DFT results

YScNb2O8 (space group P2), +1.5% biaxial strain in the (001) plane
functional: PBEsol
volume: 11.8 Å³ per atom

Sn2Si4C5Ge (space group Pm)
functional: PET-OMAD-S (machine-learned potential)
volume: 13.2 Å³ per atom

tetragonal Ba2 O6 Sn1 Ti1 (space group P4/mmm), pressure: 4 GPa
functional: CHGNet 0.3.0+D3(BJ) (machine-learned potential)
volume: 13.3 Å³ per atom

alpha-Ga2O3 (space group R-3c), at 15 GPa
functional: LDA
volume: 9.0 Å³ per atom
experimental value: Ga2O3 (C2/m) at ambient pressure: volume = 10.44 Å³/atom (273 K, diffraction)

monoclinic I4 Zr1 (space group P2/c)
functional: PET-OMAD-S+D3(BJ) (machine-learned potential)
volume: 35.3 Å³ per atom

Si2GeSn (space group P-4m2), +1.6% uniaxial strain along [110]
functional: GFN1-xTB (tight binding)
volume: 25.1 Å³ per atom

rhombohedral Co3 Ni2 Si10 (space group R-3m), (11-20) plane strained biaxially by -0.8%
functional: MACE-MPA-0 (machine-learned potential)
volume: 13.0 Å³ per atom

monoclinic Cu2 O7 V2 (space group C2/m)
functional: PET-OMat-S (machine-learned potential)
volume: 15.0 Å³ per atom
experimental value: Cu2 O7 V2 (Fdd2): volume = 12.67 Å³/atom (diffraction)

marcasite-type RuP2, (100) plane strained biaxially by -1.5%
functional: CHGNet 0.3.0 (machine-learned potential)
volume: 14.8 Å³ per atom
experimental value: unstrained RuP2 (Pnnm): volume = 14.42 Å³/atom (diffraction)

monoclinic Al1 Cu4 In3 O8 (space group P2/m)
functional: PET-OMat-S (machine-learned potential)
volume: 13.2 Å³ per atom

Ba3Ca (space group Pm-3m)
functional: r2SCAN
volume: 60.7 Å³ per atom

In4SbAs3 (space group P3m1), -1.6% biaxial strain in the (0001) plane
functional: PBE
volume: 30.9 Å³ per atom